Simulation summary

crystal & symmetry & case & method & remark & theoretical bandgap energy [eV] & observed \\
\hline
inverse perovskite potassium auride oxide & - & under an applied pressure of 3 GPa & r2SCAN & - & 0.58 & - \\
L10 PtZn & - & - & optB88-vdW & - & 0.00 & - \\
InGaN2 & R3m & +1.2% uniaxial strain along [0001] & revTPSS & doubtful: the gap is so narrow that the bands may be crossed or inverted & 0.02 & In0.5Ga0.5N (alloy, wurtzite, P63mc): band gap = 1.75 eV (film, 295 K, optical absorption) \\
InAlP2 & P-4m2 & - & B3PW91 & - & 2.78 & In0.5Al0.5P (zincblende random alloy, F-43m): smallest direct gap = 2.6 eV (film, low-temperature optical absorption) \\